Calculations on Ag substituting for Cu in La2Cu2Ga (space group C2/m) (1 in 14) with hybrid DFT (HSE06) (remark: doubtful: the cells may differ in a second way, such as a distortion that only some of them made, so their differences needn't come from the stated change) yield a mean density of states in a window of roughly ±0.4 eV centred on E_F of 0.642 states/eV per atom. With DFT (PBEsol), we obtain for La substituting for Lu in Lu3TlC (space group Pm-3m) (1 in 24) a mean density of states in a window of roughly ±0.4 eV centred on E_F of 0.301 states/eV per atom. Calculations on VCu3 intermetallic (space group I4/mmm, tetragonal) with TM yield a mean density of states in a window of roughly ±0.4 eV centred on E_F of 0.655 states/eV per atom. Calculations on Na substituting for Nb in rock-salt NbC (space group Fm-3m) (1 in 16) with DFT (r2SCAN) yield a mean density of states in a window of roughly ±0.4 eV centred on E_F of 0.346 states/eV per atom. With HISS, we obtain for Al substituting for Ti (site 1 of 2) in Ti2VMoC4 (space group R3m) (1 in 8) (remark: doubtful: the cells may differ in a second way, such as a distortion that only some of them made, so their differences needn't come from the stated change) a mean density of states in a window of roughly ±0.4 eV centred on E_F of 0.190 states/eV per atom. Experimentally, MgTb (Pm-3m) has an ordered moment of 7.34 μB (for Tb, 4.2 K, neutron diffraction). Calculations on B2 MgTb with DFT (r2SCAN) (remark: doubtful: the cells may be in different spin or electronic states, so their differences needn't come from the stated change) yield a mean density of states in a window of roughly ±0.4 eV centred on E_F of 2.517 states/eV per atom, a spin polarization near the Fermi level of -66.40 % and a largest on-site spin moment of 6.225 μ_B. With DFT (PBEsol), we obtain for RuOs2Pd4 (space group C2/m) a mean density of states in a window of roughly ±0.4 eV centred on E_F of 1.038 states/eV per atom, a VRH shear modulus G of 132.0 GPa, a VRH Young's modulus of 340.4 GPa, a highest Γ-point phonon frequency of the simulation cell of 234.4 cm⁻¹, an alloy formation enthalpy from the C2/m parent compounds Os3Pd4 and Ru3Pd4 of -3.395 meV/atom and a ν_VRH of 0.289. Calculations on Nb2RhAl3 (space group P63/mmc) with DFT (PBEsol) (remark: doubtful: the average over energy may be far from the value at the Fermi level itself, and can even change the other way) yield a mean density of states in a window of roughly ±0.4 eV centred on E_F of 0.568 states/eV per atom.